Simulation summary

## MnCoZn2 [No. 123]
RPA@PBEsol results
remark: doubtful: it includes the strain energy of another functional's geometry
formation energy: -0.05 eV per atom

## Co3CuNi4 [Cm]
r²SCAN results
remark: doubtful: it includes the strain energy of another functional's geometry
formation energy: 0.04 eV per atom

## ZnY2Cu2 [No. 127]
AM05 results
remark: doubtful
density of states within about 0.2 eV of the Fermi level: 0.825 states/eV per atom

## PbGe3C2 [No. 156], -2.25% biaxial strain in the (11-20) plane
M06-SX results
theoretical band gap: 0.00 eV

## ScHfNO2 [No. 24], +1% biaxial strain in the (001) plane
LDA results
hole mass (harmonic mean over directions): 0.934 m_e

## Ni3Ag2Ga [Cmmm]
PBEsol results
density of states within about 0.2 eV of the Fermi level: 0.488 states/eV per atom

## Sc4RhAu2Ga [No. 166], at 3 GPa
PET-MAD-S 1.6 (machine-learned potential) results
volume: 18.1 Å³ per atom

## Y2Ag2HfZrS8 [No. 12]
SCAN0 results
theoretical band gap: 2.48 eV

## Cd8SeS3Te4 [No. 6]
PBEsol results
volume: 29.7 Å³ per atom

## KAgCl3 [No. 15]
LDA results
remark: doubtful: it includes the strain energy of another functional's geometry
formation energy: -1.17 eV per atom

## Na3Mn2BiO6 [No. 5], +2.25% biaxial strain in the (001) plane
EV93 results
remark: doubtful
hole mass (harmonic mean over directions): 1.898 m_e

## Mn2PdNi3 [No. 10]
OFR2 results
net magnetic moment: 1.60 μB per atom

## ScAgZrSe4 [No. 74]
SCAN+rVV10 results
hole mass (harmonic mean over directions): 0.302 m_e

## C14H24Si2 [No. 12]
PET-OMAD-S+D3(BJ) (machine-learned potential) results
volume: 9.1 Å³ per atom
expt.: volume = 10.27 Å³/atom (173 K, diffraction)

## PbGeBr4 [P2/m]
LDA results
shear modulus (Hill average): 10.75 GPa
Young's modulus (Hill average): 27.74 GPa
Poisson's ratio (Hill average): 0.291

## Sr2GaSiN [P21/m]
SOGGA11 results
formation energy: -0.50 eV per atom